DFT results

## NaCuO2 in R-3m
r²SCAN results
volume: 10.0 Å³ per atom
measured: NaCuO2 (C2/m): volume = 11.45 Å³/atom (diffraction)

## CeLu2Sc2Al5 in R-3m
r²SCAN results
volume: 21.3 Å³ per atom

## VIBr2 in Ama2
r2SCAN+rVV10 results
volume: 30.5 Å³ per atom

## Bi2TeSe2 in R-3m
r2SCAN+D4 results
volume: 31.3 Å³ per atom

## Y3Co3Sb4 in Fdd2
r²SCAN results
volume: 22.1 Å³ per atom

## Ca2Tb3Si3 in P63/mcm
r²SCAN results
volume: 25.5 Å³ per atom

## VO(OH) in Pca21
r2SCAN+rVV10 results
volume: 8.2 Å³ per atom

## LiV2S4 in Pnnm
r²SCAN results
volume: 16.6 Å³ per atom

## WC-type RuB
GGA-PBE results
volume: 10.2 Å³ per atom

## Li2Mn2Hg13O3 in P-1
r²SCAN results
volume: 20.3 Å³ per atom

## CsLuBr3 in P63/mmc
r²SCAN results
volume: 34.7 Å³ per atom

## CaRu2As2 in I4/mmm
r²SCAN results
volume: 18.1 Å³ per atom

## SnVF8 in Cmmm
r2SCAN+rVV10 results
volume: 12.2 Å³ per atom

## Hf5GaTe2 in I4/mcm
GGA-PBE results
volume: 20.8 Å³ per atom

## Cs2Cr2Cl5F in Cc
r2SCAN+U results
volume: 27.2 Å³ per atom

## Gd2Th3O9 in P-3m1
r²SCAN results
volume: 14.5 Å³ per atom

## YAsTe in Pnma
r²SCAN results
volume: 25.5 Å³ per atom

## PbS2O6 in R-3
r2SCANh results
volume: 17.3 Å³ per atom

## ordered Ba0.5Ca0.5F2 in P4/mmm
r²SCAN results
volume: 16.5 Å³ per atom

## BaCoSiO4 in P63
r2SCAN+U results
volume: 15.1 Å³ per atom

## LuAlO3 in C2/c
GGA-PBE results
volume: 12.6 Å³ per atom

## MoPt in P4/mmm
r²SCAN results
volume: 15.2 Å³ per atom

## CaGeF6 in Pna21
HSE results
volume: 14.5 Å³ per atom

## NiCo2O4 in P4122
r2SCAN+U results
volume: 9.7 Å³ per atom

## trigonal Li2ZrF6
GGA-PBE results
volume: 11.6 Å³ per atom
measured: volume = 11.09 Å³/atom (diffraction)

## Cs2PdI2Br4 in Imm2
HSEsol results
volume: 35.8 Å³ per atom
measured: Cs2PdI2Br4 (I4/mmm): volume = 36.38 Å³/atom (diffraction)

## Th2N2Te in P-3m1
r²SCAN results
volume: 22.0 Å³ per atom
measured: Th2N2Te (I4/mmm): volume = 21.81 Å³/atom (diffraction)

## FeCr(BO3)2 in P21/c
r2SCAN+U results
volume: 8.8 Å³ per atom

## FeRhReO6 in P-421m
r2SCAN+rVV10 results
volume: 10.5 Å³ per atom

## RuP2O7 in P21
r2SCAN+rVV10 results
volume: 12.5 Å³ per atom

## ZrTa2Ni9 in I4/mmm
r²SCAN results
volume: 12.3 Å³ per atom

## Ra2SeBr2 in Pnma
r2SCAN+rVV10 results
volume: 38.1 Å³ per atom